Simulation summary

[PBEsol] lithium manganese oxide LiMnO2 (Fddd): highest spin moment of any atom = 3.427 μB; vs experiment: LiMnO2 (Pmmn): ordered moment 3.69 μB (for Mn, 11 K, neutron powder diffraction)
[PBEsol] CeRuPO (P4/nmm), N substituting for O, 25% N: highest spin moment of any atom = 0.298 μB, N(E) within ~0.4 eV of EF = 1.053 states/eV per atom, spin polarization near the Fermi level = 25.27 %
[PBE] ScAlN2 (P3m1), Mg substituting for Sc, 1 in 9: highest spin moment of any atom = 0.084 μB
[WC] chromium tantalum oxide CrTaO4 (Pmn2_1), (100) slab, film thickness 6.1 Å: highest spin moment of any atom = 2.924 μB